U3F12·H2O (Cm): theory against experiment

Band gap. Calculations give 1.65 eV with r2SCAN+U and 3.23 eV with HSE06 hybrid DFT. Experiment gives 3.8 eV.

Volume. Calculations give 13.36 Å³/atom with r2SCAN+U. Measurements give 13.32 Å³/atom (100 K, diffraction).